Calculated properties

Calculations on NbTiN<sub>2</sub> (No. 123) ((100) plane strained biaxially by -1%) with rev-vdW-DF2 yield a V/N of 10 Å³ per atom.
With PBEsol, we obtain for ZrNbMoN<sub>3</sub> (No. 11) (+2% strain applied along the [001] axis) a V/N of 11 Å³ per atom.
With LDA, we obtain for TaNb<sub>2</sub>N<sub>3</sub> (No. 187) a V/N of 10 Å³ per atom.
With PBEsol, we obtain for alpha-ferric oxide (No. 167) (without spin polarization) a V/N of 8 Å³ per atom. In experiments on Fe2O3 (R-3c), the volume is 10.04 Å³/atom (diffraction).